{"formula": "In2TeSe", "case": "2D slab", "xc": "DFT (PBEsol)", "remark": "doubtful", "ionization potential (IP) [eV]": 5.6}
{"formula": "α-Ti", "sg": "P6_3/mmc", "case": "biaxial ε∥ = +1.5%, (0001) plane", "xc": "r2SCAN meta-GGA", "softest optical mode frequency at q = 0 (negative if unstable) [cm^-1]": 151.5}
{"formula": "W2S3Se", "case": "2D slab", "xc": "DFT-LDA", "remark": "doubtful", "electron affinity [eV]": 3.8}
{"formula": "orthorhombic PbIn2O4", "sg": "Ama2", "case": "under +1.5% shear between [001] and [010]", "xc": "PET-MAD-S 1.6 (machine-learned potential)", "strain energy [meV per atom]": 0.117, "τ [GPa]": 0.156}
{"formula": "orthorhombic SiSn", "sg": "Imm2", "xc": "DFT (PBE)", "ρ_calc [g cm⁻³]": 4.394, "mean distance to the closest neighbouring atom [Å]": 2.557, "a-axis lattice constant [Å]": 4.231, "cell length b [Å]": 4.296, "unit-cell parameter c [Å]": 30.52, "⟨d⟩ from the Sn site to its 4 NNs [Å]": 2.693}
{"formula": "14H-SiC", "case": "biaxial ε∥ = -3.6%, (0001) plane", "xc": "DFT (PBEsol)", "a-axis lattice constant [Å]": 2.974, "unit-cell parameter c [Å]": 35.61, "ρ_calc [g cm⁻³]": 3.418, "mean distance to the closest neighbouring atom [Å]": 1.840, "d_min(C–first shell) [Å]": 1.840, "longest C–X distance (X = first-shell neighbor) [Å]": 1.885, "experiment": "unstrained SiC (P3m1): a = 3.08, c = 35.277 Å (diffraction); unstrained SiC (α, P63mc): density = 3220 kg/m³ (298 K)"}
{"formula": "tetragonal Sn2TiSiO8", "sg": "I-4m2", "xc": "mBJ", "harmonic average of the effective mass of holes over crystal directions [m_e]": 6.668}
{"formula": "orthorhombic Mg2Zn2SeTe3", "sg": "Fmm2", "case": "[100] axis strained uniaxially by -1.5%", "xc": "DFT (PBEsol)", "strain energy [meV per atom]": 1.125, "axial stress under uniaxial loading (tensile positive) [GPa]": -0.789}
{"formula": "orthorhombic ScNbH2", "sg": "Pmmm", "case": "[100] axis strained uniaxially by +0.8%", "xc": "DFT (PBE)", "longest Nb–X distance (X = first-shell neighbor) [Å]": 1.931, "average transverse strain [%]": -0.173}
{"formula": "Ba3SrSn4O12", "sg": "Pmm2", "xc": "HSEsol", "theoretical Eg^dir [eV]": 2.808}
{"formula": "InGa3Sb4", "sg": "P-43m", "case": "-1.5% biaxial strain in the (111) plane", "xc": "DFT (PBE)", "volume [Å³ per atom]": 31}
{"formula": "Ta2NbN3", "sg": "Cm", "case": "+2% biaxial strain in the (001) plane, other dimensions held", "xc": "SevenNet-0 (machine-learned potential)", "strain energy [meV per atom]": 19.62, "half-trace of the in-plane stress tensor (compression negative) [GPa]": 13.66}
{"formula": "orthorhombic SiGe", "sg": "Ama2", "xc": "GFN1-xTB (tight binding)", "remark": "without LO-TO splitting", "highest-frequency Γ mode without LO–TO splitting [cm^-1]": 430, "experiment": "Si0.5Ge0.5 (diamond-type random alloy, Fd-3m): highest zone-centre phonon = 490 cm⁻¹ (film, 300 K, Raman scattering)"}
{"formula": "tetragonal GeSiS4", "sg": "I-4", "case": "[001] axis strained uniaxially by +1.5%", "xc": "PET-OMat-S (machine-learned potential)", "remark": "without LO-TO splitting", "highest-frequency Γ mode without LO–TO splitting [cm^-1]": 506}
{"formula": "tetragonal SrPbHfTiO6", "sg": "I-4", "case": "biaxial ε∥ = -2%, (100) plane", "xc": "DFT (PBEsol)", "unit-cell parameter c [Å]": 7.901, "ρ_calc [g cm⁻³]": 8.245, "mean distance to the closest neighbouring atom [Å]": 2.075, "d_min(O–first shell) [Å]": 1.914, "longest O–X distance (X = first-shell neighbor) [Å]": 2.061, "strain component in the direction normal to (100) [%]": 1.693}
{"formula": "monoclinic Sc3In3AlN7", "sg": "Cm", "case": "biaxial ε∥ = +2%, (001) plane", "xc": "MACE-MPA-0 (machine-learned potential)", "volume [Å³ per atom]": 12}